{"formula": "zircon-type LuVO4", "sg": "I41/amd", "xc": "r2SCAN", "atomic volume [Å³/atom]": 13, "measured": "volume 12.80 Å³/atom (298 K, diffraction)"}
{"formula": "NbIr3AlSi", "sg": "I4/mmm, No. 139", "xc": "MACE-MPA-0 (machine-learned potential)", "atomic volume [Å³/atom]": 14}
{"formula": "Ag8In3", "sg": "C2/m", "xc": "MACE-MPA-0 (machine-learned potential)", "atomic volume [Å³/atom]": 19}
{"formula": "Ge2SbAsF10", "sg": "P1, No. 1", "xc": "vdW-DF3-opt2", "atomic volume [Å³/atom]": 16}
{"formula": "BeNa2SnSe4", "sg": "I-42m, No. 121", "xc": "PET-OMAD-S (machine-learned potential)", "atomic volume [Å³/atom]": 26}
{"formula": "Mg2AgInS4", "sg": "Fmm2, No. 42", "xc": "PET-OMat-S (machine-learned potential)", "atomic volume [Å³/atom]": 24}
{"formula": "CsF2", "sg": "I4/mmm", "xc": "LDA", "atomic volume [Å³/atom]": 19}
{"formula": "Ag2Ga2TeSe3", "sg": "Fmm2, No. 42", "xc": "PET-MAD-S 1.6 (machine-learned potential)", "atomic volume [Å³/atom]": 26}